Formula	Space group	Case	experimental value	Theory	Remark	Volume [Å³ per atom]
quadruple perovskite LaCu₃Fe₄O₁₂	-	-	volume 10.25 Å³/atom (300 K, diffraction)	r2SCAN+U	-	10
Ba₄PdP	P2/m, monoclinic	-	-	r2SCAN+rVV10	-	48
Pb₀.₀₆₁Cd₀.₉₃₉Te	F4̄3m, cubic	chemically disordered alloy	-	r2SCAN+rVV10	-	35
Ba₃V₁.₅As₀.₅O₈	R3̄m, rhombohedral	chemically disordered alloy	-	r2SCAN	-	16
AgZn₂InS₄	I4̄2m, tetragonal	-	-	r2SCAN	-	22
Bi12NiO20	I23	-	-	r2SCAN	-	16
Cr0.25Mo0.75	Im-3m	random alloy	-	r2SCAN	-	15
antiperovskite Sc₃InN	Pm3̄m, cubic	-	volume 17.60 Å³/atom (diffraction)	r2SCAN	-	18
Ca₂Mn₂Si₂C	I4/mmm, tetragonal	-	-	r2SCAN+rVV10	-	17
Co₁.₅Ni₁.₅V₂O₈	Cmce, orthorhombic	chemically disordered alloy	-	r2SCAN+U	-	11
Cr₀.₃₇₅Ni₀.₆₂₅O	Fm3̄m, cubic	chemically disordered alloy	-	r2SCAN+U	The cell didn't keep the structure that is given, since it was strained by 10%, so its values are those of a distorted form	10
Mg0.367Zn0.633SiAs2	I-42d	random alloy	-	r2SCAN	-	22